DFT results

Hf1 O6 Pb2 Zr1 (P4mm, #99)
functional: GGA-PBEsol
density: 9.099 g/cm³
mean distance to the nearest neighbour: 2.129 Å
lattice constant a: 5.811 Å
lattice constant c: 4.216 Å
mean distance from the Hf site to its 5 nearest neighbours: 2.050 Å

Ge1 In1 O7 Sc1 Si1 (C2, #5), ordered C2 structure with 0% unlike-atom pairs
functional: r²SCAN
density: 4.578 g/cm³
mean distance to the nearest neighbour: 1.758 Å
lattice constant a: 10.40 Å
lattice constant b: 8.680 Å
lattice constant c: 6.638 Å
β of the conventional cell: 115.7 °

Ba2 O6 Sn1 Zr1 (Fm-3m, #225)
functional: GGA-PBEsol
remark: doubtful
hole mass (harmonic mean over directions): 1.186 m_e

Cr3 Fe3 Ga2 (Amm2, #38)
functional: SevenNet-l3i5 (machine-learned potential)
remark: doubtful: it relaxed to a cell whose proportions differ from the given one's by over 8%
bulk modulus: 170 GPa

alpha-cristobalite silica (P4_12_12, #92)
functional: GGA-PBE
shear modulus (Hill average): 41.27 GPa
Young's modulus (Hill average): 64.15 GPa
energy relative to the P3221 structure: -7.69 meV/atom
longitudinal speed of sound in a polycrystal: 5.679 km/s
transverse speed of sound in a polycrystal: 4.366 km/s
lab value: shear modulus 39.1 GPa (α-cristobalite, 298 K, Voigt-Reuss-Hill average), Young's modulus 65 GPa (low cristobalite, 296 K); SiO2 (amorphous, fused quartz): transverse speed of sound 3758 m/s (298 K); SiO2 (quartz, P3121): longitudinal speed of sound 6.05 km/s (isotropic average)

vacancy-ordered double perovskite cesium tin(IV) chloride
functional: r²SCAN
remark: doubtful
hole mass (harmonic mean over directions): 1.881 m_e

cubic titanium disulfide
functional: TPSS
remark: doubtful: it includes the strain energy of another functional's geometry
formation energy: -1.30 eV per atom
lab value: TiS2 (P-3m1): formation enthalpy -407 kJ/mol (powder, thermochemical tables of Kubaschewski et al.)

Hf1 Se1 Te1 (P2/m, #10), [100] axis strained uniaxially by +1.2%
functional: MACE-MPA-0+D3(BJ) (machine-learned potential)
energy relative to the unstrained cell: 0.409 meV/atom
uniaxial stress, positive in tension: 0.394 GPa

In1 Sn1 (P3m1, #156)
functional: rSCAN
volume: 26.8 Å³ per atom

Mo1 Pt1 Se4 (P2/m, #10)
functional: rVV10
formation energy: -0.23 eV per atom

mercury selenide (P3_221, #154)
functional: GGA-PBE
remark: doubtful
volume: 29.9 Å³ per atom
lab value: HgSe (F-43m): volume 28.07 Å³/atom (diffraction)

GaB2N3 (Imm2), +1.6% biaxial strain in the (001) plane
functional: GW (G0W0 from PBEsol)
calculated smallest direct gap: 4.511 eV